Simulation summary

## Mg₇CdS₄Te₂Se₂ (Pm, #6)
PET-MAD-S 1.6+D3(BJ) (machine-learned potential) results
G_Hill: 17.61 GPa
Young's modulus (Voigt–Reuss–Hill average): 47.30 GPa
ω_max(Γ) of the simulation cell: 370.2 cm⁻¹
mixing enthalpy with respect to Pm Cd₄S₂TeSe and Pm Mg₄S₂TeSe: 4.424 meV atom⁻¹
Poisson's ratio (Voigt–Reuss–Hill average): 0.343
longitudinal sound velocity vl (polycrystalline): 4.722 km/s

## CsSnICl₂ (P4/mmm, #123)
PBEsol results
G_Hill: 9.49 GPa
Young's modulus (Voigt–Reuss–Hill average): 25.03 GPa
ω_max(Γ) of the simulation cell: 82.15 cm⁻¹
Poisson's ratio (Voigt–Reuss–Hill average): 0.319
longitudinal sound velocity vl (polycrystalline): 3.014 km/s
shear sound speed (polycrystalline): 1.556 km/s

## AlIn₃O₆ (aluminum indium oxide) (Cm, #8)
SevenNet-l3i5 (machine-learned potential) results
G_Hill: 29.36 GPa
Young's modulus (Voigt–Reuss–Hill average): 81.46 GPa
ω_max(Γ) of the simulation cell: 672.6 cm⁻¹
mixing enthalpy with respect to C2/m In₂O₃ and C2/m Al₂O₃: 83.11 meV atom⁻¹
Poisson's ratio (Voigt–Reuss–Hill average): 0.387
longitudinal sound velocity vl (polycrystalline): 5.125 km/s

## B₄P₃N (P-43m, #215)
PET-OMAD-S (machine-learned potential) results
G_Hill: 179.8 GPa
Young's modulus (Voigt–Reuss–Hill average): 411.5 GPa
ω_max(Γ) of the simulation cell: 877.5 cm⁻¹
mixing enthalpy with respect to F-43m BN and F-43m BP: 330.1 meV atom⁻¹

## diamond cubic Si (Fd-3m, #227)
optB86b-vdW results
G_Hill: 61.67 GPa
Young's modulus (Voigt–Reuss–Hill average): 150.9 GPa
elastic stiffness coefficient c11: 153.7 GPa
elastic stiffness coefficient c12: 59.78 GPa
elastic stiffness coefficient c44: 74.01 GPa
Poisson's ratio (Voigt–Reuss–Hill average): 0.224
expt.: shear modulus 66.2 GPa, Young's modulus 162 GPa, C11 165.7 GPa (diamond cubic, single crystal, 300 K, picosecond acoustics phonon imaging), C12 63.94 GPa (diamond, single crystal), C44 79.6 GPa (diamond, single crystal, pure), Poisson's ratio 0.22 (diamond, single crystal)

## Ag2CuSn (Pmn21)
PET-OMat-S (machine-learned potential) results
G_Hill: 18.75 GPa
Young's modulus (Voigt–Reuss–Hill average): 52.23 GPa
Poisson's ratio (Voigt–Reuss–Hill average): 0.393
longitudinal sound velocity vl (polycrystalline): 3.385 km/s
shear sound speed (polycrystalline): 1.422 km/s
θD^el: 183.3 K

## RuPtPd4Bi6 (R-3)
PET-OMat-S (machine-learned potential) results
G_Hill: 24.46 GPa
Young's modulus (Voigt–Reuss–Hill average): 67.32 GPa
ω_max(Γ) of the simulation cell: 168.7 cm⁻¹
mixing enthalpy with respect to R-3c PtPd₂Bi₃ and R-3c RuPd₂Bi₃: 8.131 meV atom⁻¹
Poisson's ratio (Voigt–Reuss–Hill average): 0.376
longitudinal sound velocity vl (polycrystalline): 3.208 km/s

## WMoSe₂Te₂ (Pmn2₁, #31)
PET-OMat-S+D3(BJ) (machine-learned potential) results
G_Hill: 29.98 GPa
Young's modulus (Voigt–Reuss–Hill average): 75.69 GPa
Poisson's ratio (Voigt–Reuss–Hill average): 0.262

## Al₅GaP₃As₃ (Cm, #8)
GFN1-xTB (tight binding) results
G_Hill: 33.42 GPa
Young's modulus (Voigt–Reuss–Hill average): 86.18 GPa
ω_max(Γ) of the simulation cell: 393.7 cm⁻¹
mixing enthalpy with respect to R3m Al₂PAs and R3m Ga₂PAs: -21.81 meV atom⁻¹
Poisson's ratio (Voigt–Reuss–Hill average): 0.289
empirically estimated Vickers hardness: 5.047 GPa

## zinc blende SnSi
RPBE results
G_Hill: 36.74 GPa
Young's modulus (Voigt–Reuss–Hill average): 89.15 GPa
Poisson's ratio (Voigt–Reuss–Hill average): 0.213
longitudinal sound velocity vl (polycrystalline): 4.863 km/s
shear sound speed (polycrystalline): 2.936 km/s
θD^el: 316.0 K

## MgO (magnesium oxide) (F-43m, #216)
rigid-ion Morse (force field) results
G_Hill: 29.95 GPa
Young's modulus (Voigt–Reuss–Hill average): 83.03 GPa
elastic stiffness coefficient c11: 135.6 GPa
elastic stiffness coefficient c12: 114.2 GPa
elastic stiffness coefficient c44: 57.88 GPa
expt.: MgO (NaCl type, Fm-3m): Young's modulus 310 GPa (polycrystal); MgO (periclase, Fm-3m): shear modulus 131 GPa (298 K, isotropic aggregate (VRH))

## Ta-Nb-W-Co compound TaNbWCo₉ (R3m, #160)
PET-OMat-S (machine-learned potential) results
G_Hill: 118.9 GPa
Young's modulus (Voigt–Reuss–Hill average): 303.8 GPa
elastic stiffness coefficient c11: 401.6 GPa
elastic stiffness coefficient c12: 161.7 GPa
elastic stiffness coefficient c13: 124.4 GPa
elastic stiffness coefficient c33: 423.9 GPa